Simulation summary

C₃H₅NSe₂ (space group P1̄, no. 2) by HSE06+D3(BJ) -> calculated band gap 3.59 eV
MgZn4Se4Te (space group Imm2) by GGA-PBEsol -> hole mass (harmonic mean over directions) 0.277 m_e
Rh₄CoCaP₂ (space group Immm, no. 71) by RPA@r²SCAN (remark: doubtful: it includes the strain energy of another functional's geometry) -> formation energy -0.62 eV/atom
Sn₂Ir (space group Fm3̄m, no. 225) by MS1 -> volume 21.2 Å³/atom [measured: volume = 21.22 Å³/atom (diffraction)]
GaAl₅N₅As (space group P1, no. 1) by GGA-PBEsol -> calculated band gap 0.78 eV
Nb₂La₂BaO₉ (space group I4/mmm, no. 139), -0.5% uniaxial strain along [100] by GGA-PBEsol -> energy relative to the unstrained cell 0.314 meV/atom, uniaxial stress, positive in tension -1.347 GPa
Ti₂WTa₃C₆ (space group P3̄m1, no. 164) by r²SCAN+rVV10 -> calculated band gap 0.00 eV
Y3PdIn5 (space group P-62m), +0.75% uniaxial strain along [1-100] by PET-MAD-S 1.6 (machine-learned potential) -> volume 24.2 Å³/atom
Ba2SbSiAs (space group P21/m) by DFT-LDA -> calculated band gap 0.00 eV
MgZnAsO₄F (space group C2/c, no. 15) by GGA-PBEsol (remark: doubtful) -> hole mass (harmonic mean over directions) 2.650 m_e
MnNaCs₂H₆ (space group P3̄m1, no. 164), +1.5% biaxial strain in the (0001) plane by v2-sregTM -> magnetic moment 0.20 μB/atom
Co₅Cr₂Mn (space group Cmmm, no. 65) by r²SCAN+rVV10 -> volume 10.2 Å³/atom